Simulation summary

Heusler Mn2VAl in Fm-3m | DFT (LDA) | magnetic moment per atom: 0.48 μ_B/atom [lab value: saturation moment per atom 0.485 μB (full Heusler, 5 K, magnetisation)]
kalininite (ZnCr2S4) | r2SCAN+D4 | magnetic moment per atom: 0.86 μ_B/atom [lab value: saturation moment per atom 0.8571 μB (single crystal, in a saturating field, 1.5 K, pulsed-field magnetisation)]